formula; space group; observed; theory; volume [Å³ per atom]
Ca6Mg2Ir; Fm-3m; -; r2SCAN meta-GGA; 35.2
cubic La3SbI3; No. 214; volume = 37.27 Å³/atom (diffraction); r²SCAN+rVV10; 37.8
triclinic LiPuH2Cl8; No. 2; -; r²SCAN+rVV10; 23.2
triclinic C16H28N2NiO8; No. 2; -; r²SCAN+rVV10; 7.7
orthorhombic FeCo2Al8 intermetallic; No. 71; -; r2SCAN meta-GGA; 13.6
orthorhombic ScZr3Co2 intermetallic; No. 26; -; r2SCAN meta-GGA; 19.1
orthorhombic yttrium manganese iron oxide (YMnFeO5); No. 55; -; r²SCAN+U; 11.1
orthorhombic titanium iridium silicide (Ti2Ir5Si); No. 55; -; r2SCAN meta-GGA; 14.0
hexagonal SrCu4Al6 intermetallic; No. 187; -; r2SCAN meta-GGA; 16.0
cubic magnesium indium selenide (MgIn5Se8); No. 216; -; r²SCAN+rVV10; 26.4
triclinic CuGa2GeO6; No. 1; -; r2SCAN meta-GGA; 9.7
hexagonal Y3Ni2CuAl3 intermetallic; No. 189; -; r2SCAN meta-GGA; 18.3
Na2AgMnBr5; Cmc21; -; r²SCAN+U+rVV10; 26.3
tetragonal scandium nickel palladium boride (Sc2Ni4Pd2B); No. 123; -; r2SCAN meta-GGA; 12.9
monoclinic Sc4Ru2In5 intermetallic; No. 10; -; r2SCAN meta-GGA; 21.1
hexagonal strontium rhodium boride (Sr2Rh9B6); No. 191; -; r2SCAN meta-GGA; 13.8
tetragonal Ca2LaAg2 intermetallic; No. 127; -; r2SCAN meta-GGA; 29.4
monoclinic AcHCl2; No. 11; -; r2SCAN meta-GGA; 24.3
cubic Ca3MgAl intermetallic; No. 221; -; r2SCAN meta-GGA; 31.3
monoclinic Ca2AlSn intermetallic; No. 11; -; r2SCAN meta-GGA; 29.4
cubic TiV2Al intermetallic; No. 216; -; r2SCAN meta-GGA; 15.2
orthorhombic lithium uranium fluoride (Li4UF8); No. 62; -; r²SCAN+U; 10.8
CdZnO2; P3m1; -; r2SCAN meta-GGA; 13.9
monoclinic BaNb(PO4)2; No. 12; -; r2SCAN meta-GGA; 14.6
cubic VCoRhCu intermetallic; No. 216; -; r2SCAN meta-GGA; 12.2
orthorhombic lanthanum rhodium germanide (La2RhGe); No. 38; -; r2SCAN meta-GGA; 25.4
monoclinic KCu3P3O8F6; No. 15; volume = 12.78 Å³/atom (120 K, diffraction); r²SCAN+U; 13.0
monoclinic barium yttrium silver telluride (BaYAgTe3); No. 11; BaYAgTe3 (Cmcm): volume = 31.42 Å³/atom (diffraction); r²SCAN+rVV10; 33.2
monoclinic rhodium indium antimonide (Rh4InSb3); No. 6; -; r2SCAN meta-GGA; 18.6
hexagonal yttrium copper arsenide (Y2CuAs2); No. 194; -; r2SCAN meta-GGA; 21.0
monoclinic thallium indium sulfide (Tl3InS3); No. 11; -; r²SCAN+rVV10; 26.5
hexagonal hafnium tantalum boride (Hf2TaB6); No. 191; -; r2SCAN meta-GGA; 9.6